Calculated properties

ordered NiSi0.25Ge0.75 in No. 6, +1.5% biaxial strain in the (010) plane
functional: DFT (r2SCAN)
volume: 13.1 Å³ per atom

In3NP2 in No. 156, +0.8% biaxial strain in the (0001) plane
functional: DFT (r2SCAN)
volume: 22.4 Å³ per atom

C4H6 in No. 12, -1.5% biaxial strain in the (001) plane
functional: HSE06+D3(BJ)
remark: doubtful
hole mass (harmonic mean over directions): 1.211 m_e

wurtzite MnTe, -2% biaxial strain in the (10-10) plane
functional: DFT-PBEsol
remark: not the ground state
volume: 30.1 Å³ per atom
experimental value: unstrained MnTe (P63/mmc): volume = 25.25 Å³/atom (diffraction)

CoKCs2C6N6 in No. 225
functional: DFT-PBEsol
remark: doubtful
hole mass (harmonic mean over directions): 6.222 m_e

barium cobalt germanide (BaCo2Ge2) in No. 139
functional: PBEsol+DMFT
largest lasting moment of a d shell in the paramagnet: 0.104 μB
largest instantaneous moment of a d shell: 1.398 μB
mass enhancement of the quasiparticles: 1.264

CdCa2BaSi2O8 in No. 164
functional: DFT-PBEsol
formation energy: -2.76 eV per atom

TiSiC2 in No. 186, on the lattice of HfSiC2
functional: B3LYP
theoretical smallest direct gap: 2.504 eV

titanium tungsten arsenide (TiWAs2) in No. 26
functional: MS-B86bl
theoretical band gap: 0.00 eV

LaRhPdSbAs in P4/nmm, -1.5% biaxial strain in the (001) plane
functional: PET-OMat-S (machine-learned potential)
energy relative to the unstrained cell: 4.029 meV/atom
mean in-plane stress, positive in tension: -2.122 GPa

beryllium cadmium selenide (BeCd4Se5) in No. 82
functional: hybrid DFT (HSE06)
mean electron effective mass: 0.13 electron masses

HgNiC4N4S4 in I-4
functional: hybrid DFT (HSE06)
largest spin moment on one atom: 1.713 μB

titanium molybdenum silicide (Ti3MoSi4) in No. 47, -3% biaxial strain in the (001) plane
functional: PET-MAD-S 1.6 (machine-learned potential)
energy relative to the unstrained cell: 15.19 meV/atom
mean in-plane stress, positive in tension: -5.676 GPa

zirconium manganese oxide (ZrMnO4) in No. 14, at 3 GPa
functional: hybrid DFT (HSE06)
theoretical band gap: 2.42 eV

NaBaLaBr6 in P3, +1% biaxial strain in the (0001) plane
functional: DFT (r2SCAN)
remark: doubtful
hole mass (harmonic mean over directions): 0.941 m_e

scandium iridium titanium silicide (ScIrTiSi2) in No. 12
functional: DFT-PBEsol
density of states within about 0.2 eV of the Fermi level: 0.469 states/eV per atom